Calculated properties

## As2CaCr2 [P-3m1]
PET-OMat-S (machine-learned potential) results
remark: not the ground state
bulk modulus: 48 GPa

## cubic ferroferric oxide, under uniaxial strain of -3% in the [001] direction
r2SCAN+rVV10 results
density of states within about 0.4 eV of the Fermi level: 0.464 states/eV per atom
spin polarisation near the Fermi level: -99.78 %
largest spin moment on one atom: 3.947 μB
energy relative to the unstrained cell: 3.835 meV/atom
uniaxial stress, positive in tension: -3.683 GPa
expt.: unstrained Fe3O4 (Fd-3m): ordered moment = 3.7 μB (powder, for Fe, 298 K, B (octahedral) site, room temperature uncertain)

## GaInMgO4 [R3m]
DFT-HSE06 results
theoretical smallest direct gap: 3.880 eV

## CsLuSe2 [P6_3/mmc], using the CsLuS2 cell parameters
DFT-HSE06 results
theoretical band gap: 2.4 eV

## AgAl4Cu [P3m1]
EAM (force field) results
remark: without LO-TO splitting
highest zone-center phonon: 297 cm-1

## tetradymite-type Sb2SeTe2
sX-LDA results
volume: 29 Å³/atom
expt.: volume = 30.32 Å³/atom (302 K, diffraction)

## CuZnAs [P63mc], +2.4% biaxial strain in the (11-20) plane, other dimensions held
r2SCAN+D4 results
theoretical band gap: 0.0 eV

## B2NAs [Pmn21]
DFT-r2SCAN results
volume: 10 Å³/atom

## GePd3Sr2 [R-3m]
PBEsol+SOC results
density of states within about 0.2 eV of the Fermi level: 0.467 states/eV per atom

## Na2ZnSnS4 [I-42m]
DFT-HSE06 results
electron effective mass: 0.28 m_e

## Pd7V [I4/mmm]
DFT-PBEsol results
volume: 14 Å³/atom

## La3STe2 [P-3m1], at p = 6 GPa
DFT-r2SCAN results
remark: doubtful: two programs disagree under PBEsol
Drude plasma energy (mean over directions): 4.012 eV
Drude plasma energy (along c): 4.302 eV

## WTiSi4 [P4/nmm]
PET-OMat-S (machine-learned potential) results
bulk modulus: 165 GPa

## AlBi2In [Pmmn], using the InAlSb2 cell parameters
DFT-r2SCAN results
lowest optical phonon at the zone centre (negative if imaginary): 12.92 cm⁻¹

## AsIn2P [P4/mmm]
WC results
remark: doubtful: it includes the strain energy of another functional's geometry
energy of mixing from InP and InAs in the Fm-3m structure: 12.40 meV/atom

## La2PSe [R-3m]
DFT-r2SCAN results
density of states within about 0.2 eV of the Fermi level: 0.392 states/eV per atom
mean Fermi velocity: 6.067 10⁵ m/s
Drude plasma energy (mean over directions): 3.993 eV
Drude plasma energy (in the basal plane): 4.129 eV
Drude plasma energy (along c): 3.704 eV
resistivity times mean free path, ρλ (mean over directions): 20.85 10⁻¹⁶ Ω m²